{"compound": "double perovskite Ba2ScSbO6", "system": "using the Ba2GaSbO6 cell parameters", "experimental value": "unstrained Ba2ScSbO6 (Fm-3m): band gap 4.2 eV (powder, diffuse reflectance)", "method": "HISS+SOC", "computed band gap [eV]": 7.38}
{"compound": "Na2Ga2O2SSe", "space_group": "Pm", "system": "-2% equibiaxial strain in (001)", "method": "DFT-LDA", "computed Eg (direct) [eV]": 2.159}
{"compound": "MoW3S12", "space_group": "P4", "method": "HSE06+D3", "volumetric mass density [g/cc]": 4.443, "average nearest-neighbor distance ⟨dNN⟩ [Å]": 2.133, "length of lattice vector a [Å]": 5.741, "c lattice constant [Å]": 11.70, "W–neighbour distance averaged over the 5 closest atoms [Å]": 2.281, "Mo–neighbour distance averaged over the 5 closest atoms [Å]": 2.286}
{"compound": "In4NP2As", "space_group": "R3m", "system": "6 GPa", "method": "r2SCAN meta-GGA", "remark": "without LO-TO splitting", "ω_max(Γ) [cm^-1]": 533}